{"compound": "Hf3ZrCN3", "space_group": "Pmmm", "method": "PBEsol", "bulk modulus B [GPa]": 277}
{"compound": "ScIn5N6", "space_group": "P3m1", "method": "r²SCANh", "theoretical bandgap energy [eV]": 1.1}
{"compound": "TiRuIr6", "space_group": "P4/mmm", "method": "AM05", "cell volume per atom [Å³/atom]": 14}
{"compound": "BaHfN2", "space_group": "P4/nmm", "method": "PBEsol", "theoretical direct gap Eg,dir [eV]": 1.123, "experimental value": "smallest direct gap = 2.18 eV (298 K, diffuse reflectance)"}
{"compound": "cubic BAs", "system": "-3% uniaxial strain along [001]", "method": "r²SCAN", "lowest Γ-point phonon frequency excluding acoustic modes (imaginary reported as negative) [cm^-1]": 707.6}
{"compound": "AgCNS", "space_group": "C2/c", "method": "PBEsol", "static k value": 13}
{"compound": "La3Ga2", "space_group": "I4/mmm", "system": "+3% biaxial strain in the (001) plane", "method": "HSE06", "theoretical bandgap energy [eV]": 0.0}
{"compound": "TiSnO4", "space_group": "I-4m2", "method": "LDA", "theoretical bandgap energy [eV]": 2.5}
{"compound": "V5Sn", "space_group": "Cmmm", "method": "PBEsol", "electronic DOS in a window of about ±0.2 eV centered on the Fermi energy [states/eV per atom]": 0.933, "GH [GPa]": 74.37, "VRH-averaged elastic modulus E [GPa]": 196.3, "orientationally averaged unscreened plasma frequency [eV]": 3.183, "ρ × λ (directional average) [10⁻¹⁶ Ω m²]": 12.65, "polycrystalline Poisson's ratio ν (Hill average)": 0.320}
{"compound": "Ta2HfSi2C5", "space_group": "P3m1", "method": "rVV10", "electronic DOS in a window of about ±0.2 eV centered on the Fermi energy [states/eV per atom]": 0.322}
{"compound": "K2YO6Cl", "space_group": "Fm-3m", "method": "PBEsol", "remark": "doubtful: two programs disagree under PBEsol", "theoretical bandgap energy [eV]": 0.7}
{"compound": "MgMn3Se2Te2", "space_group": "P3m1", "system": "at 8 GPa", "method": "mTASK", "magnetic moment [Bohr magnetons per atom]": 1.7}